At the HSE06@PBE level, a neutral Mg-on-Se antisite in kieserite-type MgH$_{2}$SeO$_{5}$ (supercell size: 36 atoms) (remark: doubtful) shows a theoretical widest gap near the Fermi level of 2.976 eV.
According to r2SCAN meta-GGA, a Si$_{2}$SnGe(110) slab (P4/mmm) (film 5.4 angstroms in thickness) (remark: doubtful) has a density of states within about 0.2 eV of the Fermi level of 0.341 states/eV per atom.
At the PBE+D3(BJ) level, HfPtSe$_{2}$Te$_{2}$ (Pm) shows a volume of 24.4 Å³/atom.
According to PBE+D3(BJ), Ti$_{2}$Sn$_{3}$S$_{10}$ (C2/m) has a formation energy of -0.87 eV/atom.
At the DFT (PBE) level, a L12 ZrIr$_{3}$(111) slab (film 11.5 angstroms in thickness) shows a surface energy of 2.37 J/m2.
According to SevenNet-0 (machine-learned potential), a neutral missing Se atom (site 2 of 3) in ZrTiSe$_{3}$Te (Pm) (vs. pure elements, 24 atoms/cell) (remark: doubtful: it includes the strain energy of another functional's geometry) has a formation energy of 2.05 eV.
According to r2SCAN meta-GGA, a neutral Ge-on-C antisite (site 3 of 3) in Si$_{6}$C$_{5}$Ge (Pmm2) (vs. pure elements, 48 atoms/cell) has a formation energy of 3.26 eV.
At the optB88-vdW level, a LiAg$_{2}$(0001) slab (P$\bar{3}$m1) (film 6.9 angstroms in thickness) shows a work function of 4.45 eV.
At the DFT (PBEsol) level, an elemental lithium(110) slab (Im$\bar{3}$m) (film 12.1 angstroms in thickness) shows a surface energy of 0.50 J/m2.
According to HSE06@PBE, an atomically thin sheet of BiSb$_{3}$Se$_{3}$Te$_{3}$ (Cm) (1 monolayer) (remark: doubtful) has an electron affinity of 4.06 eV.
At the DFT (PBE) level, S on the N site (next to 3 Nb and 3 Ta) in Ta$_{2}$NbN$_{3}$ (P$\bar{6}$m2) (substitution level 1/12) shows a density of states within about 0.4 eV of the Fermi level of 0.113 states/eV per atom.
According to PBE+D2, gamma-SiGe$_{2}$N$_{4}$ (remark: doubtful: it includes the strain energy of another functional's geometry) has an energy of mixing from Ge3N4 and Si3N4 in the Fd-3m structure of 89.04 meV/atom.
According to HSE06@PBE, the (100) surface of SrI2 (Pnma) (12.6 Å film) has an electron affinity of 2.15 eV.
At the DFT (PBEsol) level, SnIn$_{2}$GeO$_{6}$ (R3) shows a volume of 12.8 Å³/atom.
At the WC level, an atomically thin sheet of Bi$_{3}$SbSe$_{4}$Te$_{2}$ shows an electron affinity of 4.99 eV.
According to PBE+D3(BJ), a neutral P-on-Ga antisite in InGaPAs (R3m) (28-atom cell, from the pure elements) (remark: doubtful: it includes the strain energy of another functional's geometry) has a formation energy of 2.26 eV.
According to DFT (PBEsol), Hf$_{2}$GeSiO$_{8}$ (I$\bar{4}$) has a volume of 10.0 Å³/atom.
At the DFT-LDA level, ferroelectric orthorhombic zirconium(IV) oxide shows a volume of 10.9 Å³/atom. Measurements on ZrO2 (Pca21) find a volume of 11.28 Å³/atom (diffraction).
At the rVV10 level, an atomically thin sheet of ScSbSeTe$_{2}$ (R3m) (3-layer stack) shows a cleavage energy of 0.49 J/m2.
According to DFT (PBEsol), a neutral Te vacancy (next to 4 Bi and 2 Sb) in a sheet of Bi3SbSe3Te3 (20-atom cell) has a height between the outermost atoms of 7.425 Å, a mean outward shift of the defect site's first shell of neighbours of -0.132 Å and a largest shift of a host atom of 0.279 Å.
According to DFT (PBE), Nb2TiC3 (C2/m) has a density of states within about 0.4 eV of the Fermi level of 0.333 states/eV per atom.
According to r2SCAN meta-GGA, the (10-10) surface of TiWGe (P-62m) (12.1 Å film) has a work function of 4.31 eV.
At the DFT (PBEsol) level, Ag on the Cu site (site 1 of 7) in CaHfCu$_{7}$Hg$_{3}$ (Pm) (7.14% Ag doping) shows a density of states within about 0.4 eV of the Fermi level of 0.463 states/eV per atom.
At the DFT-LDA level, an InAl$_{3}$N$_{4}$(010) slab (Cm) (film 4.8 angstroms in thickness) (remark: doubtful: it includes the strain energy of another functional's geometry) shows a surface energy of 2.18 J/m2.